First-principles data

At the DFT (LDA) level, beta-GaAlO3(0 0 1) surface (11.0 Å film) shows an ionisation energy of 7.10 eV.
According to DFT (PBEsol), the neutral hydrogen interstitial (H_i) in anatase titania (space group I41/amd) (30-atom cell) has a calculated largest eigenvalue gap in the neighborhood of the Fermi level of 2.319 eV and a calculated ε(lowest unoccupied) − ε(highest occupied) of 0.000 eV. Experiment gives undoped TiO2 (anatase, I41/amd) a band gap of 3.2 eV.
According to DFT (PBEsol), monoclinic ordered MgSe0.75Te0.25(0 1 0) surface (space group Cm) (6.5 Å film) has an average distance from each atom to its closest neighbor of 2.548 angstrom, a separation of the film's two opposite outermost atomic planes of 4.958 angstrom and a closest atom–atom distance of 2.491 angstrom.
According to DFT (PBEsol), In2AlAs3 (space group P3m1) has a calculated band gap Eg of 0.15 eV.
At the PBE+D3(BJ) level, orthorhombic BiSbSe3(1 0 0) surface (space group Pnma) (11.6 Å film) (remark: doubtful: it includes the strain energy of another functional's geometry) shows a γ_surf of 0.33 J m⁻².
At the DFT (PBEsol) level, rhombohedral Hg2AsI(11-20) surface (space group R3m) (9.0 Å film) shows an average distance from each atom to its closest neighbor of 2.588 angstrom, a separation of the film's two opposite outermost atomic planes of 7.241 angstrom and a closest atom–atom distance of 2.487 angstrom.
At the DFT (LDA) level, a substitutional carbon dopant (C_Ge) in BC8 germanium (1 in 32) shows an a-axis length of 6.801 angstrom, a mean distance between the dopant and its 4 nearest neighbours of 2.042 angstrom and a relative change in volume per atom of -3.638 %.
According to DFT (PBEsol), CsCl-type ruthenium monosilicide (space group Pm-3m) has an electronic density of states near the Fermi level (within about 0.2 eV) of 0.116 states/eV per atom.
According to DFT (r2SCAN), monoclinic K2NaTaNb2O9 (space group Pm) has an atomic volume of 12.7 Å3/atom.
According to DFT (PBEsol), monoclinic CsAg2Cl2Br (space group P21/m) has an atomic volume of 29.8 Å3/atom.
According to rSCAN, monoclinic HfTiCo3GeSi3 (space group Pm) (remark: doubtful: it includes the strain energy of another functional's geometry) has a formation enthalpy of -0.37 eV atom⁻¹.
According to DFT (LDA), a free-standing 2D crystal of trigonal platinum(IV) sulfide (space group P-3m1) (2 layers) has an electron affinity χ of 4.95 eV.
At the DFT (LDA) level, monoclinic HfSn4S10 (space group C2/m) shows a hole effective mass (harmonic mean over directions) of 0.457 m0.
At the revPBE+D3(BJ) level, substitutional zinc on the gallium site (Zn_Ga) (site 2 of 5) in trigonal InGa5As6 (space group P3m1) (1 in 20) (remark: doubtful: it includes the strain energy of another functional's geometry) shows a substitution energy of 0.59 eV.
At the DFT (PBEsol) level, a neutral Mo vacancy in W3MoS8 (space group P-6m2) (48-atom cell) (remark: doubtful: the moment doesn't fit the electron count, so bands are partly filled on this k-mesh) shows a total magnetization of the cell of 1.763 μ_B and a highest spin moment of any atom of 0.296 μ_B.
At the PBE+D3 level, the (11-20) surface of NaBiS2 (space group R-3m) (8.0 Å film) shows an ionisation energy of 4.60 eV.
At the DFT (LDA) level, orthorhombic Fe2CoPt (space group Immm) shows an electronic density of states near the Fermi level (within about 0.2 eV) of 1.086 states/eV per atom, a mean magnitude of the group velocity on the Fermi surface of 2.580 10⁵ m/s, a spin polarisation in the vicinity of the Fermi level of -67.36 % and a highest spin moment of any atom of 2.717 μ_B.
According to DFT (PBE), a neutral hafnium monovacancy (V_Hf) (next to 6 Hf, 2 Y and 4 Zr) in orthorhombic YHf2Zr (space group Pmm2) (32-atom cell, from the pure elements) (remark: doubtful: it includes the strain energy of another functional's geometry) has a formation energy of 2.73 eV.
At the DFT (PBE) level, tetragonal ordered LiZnAs0.5P0.5 (space group P-4m2) (remark: doubtful) shows an ε∞ (isotropic average) of 11.33 and a long-wavelength index of refraction (isotropic average) of 3.365.
According to PBE+D3(BJ), trigonal ordered Sn0.5Si0.5C (space group P3m1) has a calculated band gap Eg of 1.21 eV.
According to r2SCANh+D4, trigonal In3Ga9TeSe2S9 (space group P31m) (remark: doubtful: it includes the strain energy of another functional's geometry) has a formation energy referenced to the P3m1 phases of InGa3SeS3 and InGa3TeS3 of -3.192 meV/atom.
According to DFT (PBE), monoclinic InGa5As2PSb3 (space group Cm) has a mean bond length at the As site for 4-fold coordination of 2.572 angstrom and a mean bond length at the P site for 4-fold coordination of 2.501 angstrom.
At the DFT (PBE) level, a (0001) film of Cu (about 13 Å thick, with Pd for the outermost Cu) shows a calculated band gap Eg of 0.00 eV.
At the DFT (PBE) level, the (11-20) surface of ZrTiN2 (space group R-3m) (6.2 Å film) shows a calculated band gap Eg of 0.00 eV.
At the DFT (PBE) level, substitutional arsenic on the germanium site (As_Ge) (site 4 of 4) in monoclinic GeSi2 (space group Cm) (1 in 12) shows a calculated ε(lowest unoccupied) − ε(highest occupied) of 0.000 eV.
At the PET-MAD-S 1.6 (machine-learned potential) level, substitutional aluminum on the gallium site (Al_Ga) in rhombohedral GaBAs2 (space group R3m) (1 in 7) shows a substitution energy of -0.15 eV.
According to PBE+D3(BJ), substitutional antimony on the tin site (Sb_Sn) in trigonal TiSn2Se6 (space group P-3m1) (1 in 8) has an a-axis length of 3.743 angstrom, a c of 17.89 angstrom, a mean distance between the dopant and its 6 nearest neighbours of 2.740 angstrom and a relative change in volume per atom of 0.013 %.
At the optB88-vdW level, cubic Ta3Ti(1 1 0) surface (space group Fm-3m) (9.3 Å film) shows an E_vac − EF of 4.35 eV.
According to DFT (PBE), CoRu3 (space group Pm-3m) has a D_calc of 11.57 g cm⁻³, an average distance from each atom to its closest neighbor of 2.639 angstrom, an a-axis length of 3.732 angstrom, a mean bond length at the Co site for 12-fold coordination of 2.639 angstrom and a mean bond length at the Ru site for 12-fold coordination of 2.639 angstrom.
According to optB88-vdW, Hf3ZrO8 (space group I-42m) (remark: doubtful: it includes the strain energy of another functional's geometry) has a formation energy referenced to the P42/nmc phases of HfO2 and ZrO2 of 1.059 meV/atom.
According to MACE-MPA-0 (machine-learned potential), hexagonal tungsten mononitride (space group P-6m2) has a formation enthalpy of -0.26 eV atom⁻¹. As measured, it has a formation enthalpy of -24.5 kJ/mol, or -0.127 eV/atom (δ, WC-type, 298 K).
According to PET-OMAD-S (machine-learned potential), the (11-20) surface of WC-type NbN (space group P-6m2) (7.3 Å film) has a γ_surf of 2.83 J m⁻².